Computed values

WSnS4 [Cm] by rVV10 => volume 22 Å³ per atom
HfLi2Rb2Te4 [C2/m] by DFT-PBEsol => volume 30 Å³ per atom
C34H30N4S2 [P-1], at 4 GPa by rVV10 (remark: doubtful: the cell isn't fully relaxed) => volume 8 Å³ per atom [experiment: C34H30N4S2 (P-1) at ambient pressure: volume = 10.35 Å³/atom (293 K, diffraction)]
Br6CoRh [R-3] by DFT-PBEsol => volume 23 Å³ per atom